Simulation summary

At the GGA-PBEsol level, 2H-GaAs shows a Voigt–Reuss–Hill shear modulus of 41.04 GPa, a Young's modulus (Voigt–Reuss–Hill average) of 103.2 GPa, a stiffness matrix element C11 of 131.3 GPa, a stiffness matrix element C12 of 47.24 GPa and a stiffness matrix element C13 of 31.94 GPa. Experiment gives GaAs (F-43m) a shear modulus of 46.6 GPa. Experiment gives GaAs (zincblende, F-43m) a Young's modulus of 120.4 GPa (isotropic polycrystal average). At the PET-MAD-S 1.6 (machine-learned potential) level, InBPSb (Pmm2, no. 25) (remark: doubtful: the cell is unstable against strain in DFT) shows a Voigt–Reuss–Hill shear modulus of 25.07 GPa, a Young's modulus (Voigt–Reuss–Hill average) of 66.73 GPa, a VRH Poisson's ratio of 0.331, an aggregate compressional wave velocity V$_{P}$ of 4.276 km/s, a transverse elastic wave velocity in the polycrystal of 2.149 km/s and a Debye temperature derived from elastic moduli of 258.9 K. According to PET-OMat-S (machine-learned potential), InScN2 (R3m) has a Voigt–Reuss–Hill shear modulus of 47.63 GPa, a Young's modulus (Voigt–Reuss–Hill average) of 127.0 GPa, a stiffness matrix element C11 of 212.6 GPa, a stiffness matrix element C12 of 97.25 GPa, a stiffness matrix element C13 of 77.92 GPa and a stiffness matrix element C33 of 213.3 GPa. At the GGA-PBEsol level, BaSrHf2O6 (Fm-3m, No. 225) shows a Voigt–Reuss–Hill shear modulus of 109.0 GPa, a Young's modulus (Voigt–Reuss–Hill average) of 270.8 GPa, a stiffness matrix element C11 of 361.7 GPa, a stiffness matrix element C12 of 81.86 GPa and a stiffness matrix element C44 of 92.15 GPa. At the r²SCAN level, RbSn2AsBr2 (P-6m2) (on the lattice of RbPb2AsBr2) shows a Voigt–Reuss–Hill shear modulus of 10.82 GPa, a Young's modulus (Voigt–Reuss–Hill average) of 28.40 GPa, a stiffness matrix element C11 of 34.26 GPa, a stiffness matrix element C12 of 20.05 GPa, a stiffness matrix element C13 of 16.97 GPa and a stiffness matrix element C33 of 52.02 GPa. According to PET-OMat-S (machine-learned potential), ordered Hf0.5Ti0.5Ga2 (Pmmm) has a Voigt–Reuss–Hill shear modulus of 47.48 GPa, a Young's modulus (Voigt–Reuss–Hill average) of 121.6 GPa, a VRH Poisson's ratio of 0.281, an aggregate compressional wave velocity V$_{P}$ of 4.368 km/s, a transverse elastic wave velocity in the polycrystal of 2.411 km/s and a Debye temperature derived from elastic moduli of 310.4 K. According to GGA-PBEsol, cubic SrZrO$_{3}$ has a Voigt–Reuss–Hill shear modulus of 94.58 GPa, a Young's modulus (Voigt–Reuss–Hill average) of 238.2 GPa, a stiffness matrix element C11 of 343.8 GPa, a stiffness matrix element C12 of 75.25 GPa and a stiffness matrix element C44 of 74.57 GPa. When SrZrO3 (perovskite, Pnma) is measured, the Young's modulus is 169.5 GPa (ceramic, pressureless sintered, nanoindentation). At the MACE-MPA-0+D3(BJ) (machine-learned potential) level, LuSi$_{2}$NbO$_{8}$ (I$\bar{4}$m2, no. 119) shows a Voigt–Reuss–Hill shear modulus of 93.98 GPa, a Young's modulus (Voigt–Reuss–Hill average) of 245.5 GPa, a stiffness matrix element C11 of 388.6 GPa, a stiffness matrix element C12 of 69.97 GPa, a stiffness matrix element C13 of 135.9 GPa and a stiffness matrix element C33 of 459.0 GPa.